Computed values

orthorhombic TiPdAlAs (Pmn21), (100) surface, 5.4 Å thick; DFT-PBE; surface energy γ: 1.17 J m⁻²
tetragonal Si3CGe2 (I-4m2), Sb_Ge, doped with 10% antimony; DFT (LDA); cell parameter a: 3.613 angstrom; doped-site bond distance d_avg, averaged over the 4 nearest neighbours: 2.496 angstrom; volume change per atom: 1.739 %
rhombohedral lead dibromide (R-3m), isolated sheet, 5-layer; rVV10; cleavage energy E_cl: 0.24 J m⁻²
dolomite CaMgC2O6, Al_C, site fraction 1/8; HSE06@PBE; theoretical largest energy gap near the Fermi level: 5.317 eV; theoretical highest occupied to lowest unoccupied eigenvalue gap: 1.127 eV; total magnetization of the cell: 1 μ_B; largest atomic spin magnetic moment: 0.171 μ_B
tetragonal ordered Mg0.5Zn0.5Te (P-4m2), As_Te, site fraction 1/16; DFT-r2SCAN; energy of substitution: 1.80 eV
indium metal, thin film exposing the (110) face, film thickness ~13 Å; DFT-PBEsol; work function φ: 3.89 eV
orthorhombic ordered Ge0.5Si0.5O2 (P21212); rigid-ion Morse (force field); atomic volume: 8.9 Å^3/atom
cubic CuAu7 (Fm-3m), Mn_Cu, site fraction 1/4; DFT-PBE; cell parameter a: 8.227 angstrom; doped-site bond distance d_avg, averaged over the 12 nearest neighbours: 2.919 angstrom; volume change per atom: 0.455 %
monoclinic Sc2InN3 (C2/m), (100) surface, 14.4 Å thick; DFT-PBEsol; E_vac − E_VBM: 4.12 eV
aluminium nitride, Cd_Al, site fraction 1/18; DFT-r2SCAN; theoretical largest energy gap near the Fermi level: 3.986 eV; theoretical highest occupied to lowest unoccupied eigenvalue gap: 0.000 eV; vs experiment: undoped AlN (P63mc): band gap = 6.0 eV (direct)
BiSb3TeSe5, isolated sheet; PET-OMat-S+D3(BJ) (machine-learned potential); formation energy from the elements: -0.20 eV per atom
orthorhombic CoCuAl2 (Pmn21), (010) surface, 9.4 Å thick; EAM (force field); surface energy γ: 1.35 J m⁻²
cubic platinum(IV) selenide (Pa-3); DFT-PBE (remark: doubtful: it includes the strain energy of another functional's geometry); formation energy from the elements: -0.18 eV per atom
NbS2Cl2 (C2/m), neutral Nb vacancy, 30-atom cell; PBE+D3(BJ); average outward displacement of the defect's nearest neighbors: -0.011 angstrom; largest displacement of a host atom: 0.386 angstrom
cubic carbon (Fd-3m), (110) surface, 8.8 Å thick hydrogen-passivated film; non-SCC DFTB+LJ (tight binding); theoretical E_g (direct): 8.202 eV; vs experiment: bulk C (Fd-3m): smallest direct gap = 7.3 eV (ultraviolet reflectance with Kramers-Kronig analysis)
TaMoS4, Fe substituting for Mo in a sheet, 25% Fe; DFT-PBE (remark: doubtful); work function φ: 5.77 eV
cubic BZO; DFT-PBEsol; cell parameter a: 4.183 angstrom; mass density: 6.275 g/cm³; mean distance to the closest neighbouring atom: 2.265 angstrom; avg. distance from Zr to its 6 NNs: 2.091 angstrom; vs experiment: a = 4.195 Å (cubic perovskite, powder, undoped, XRD Rietveld refinement), density = 6.26 g/cm³ (pycnometry)
triclinic PdPtSe2S2 (P-1); DFT-PBEsol; atomic volume: 21.0 Å^3/atom
trigonal WMoS2Se2 (P-3m1), Nb_W, site fraction 1/6; vdW-DF-C09 (remark: doubtful); total magnetization of the cell: 0.266 μ_B; largest atomic spin magnetic moment: 0.057 μ_B
rhombohedral Mn2CoNiSb2 (R3m), Bi_Sb (next to 3 Co and 1 Ni), site fraction 1/8; DFT-PBEsol; energy of substitution: 0.98 eV
trigonal Sn3Si5Ge4 (P31m); GFN1-xTB (tight binding); bulk modulus B: 68 GPa
tetragonal TiCu2Al (P4mm); PET-OMAD-S (machine-learned potential); elastic stiffness constant C44: 96.51 GPa; Poisson's ratio (Voigt–Reuss–Hill average): 0.371; longitudinal sound velocity v_l (polycrystalline): 5.290 km s⁻¹; transverse acoustic velocity v_T in polycrystalline form: 2.395 km s⁻¹; Debye temperature (elastic): 338.4 K
orthorhombic CdSbS2Cl (Pnma), (001) surface, 19.2 Å thick; DFT-PBE; surface energy γ: 0.22 J m⁻²
monoclinic W2Mo2SSe7 (Pm); DFT-HSE06; theoretical largest energy gap near the Fermi level: 1.406 eV; theoretical highest occupied to lowest unoccupied eigenvalue gap: 1.406 eV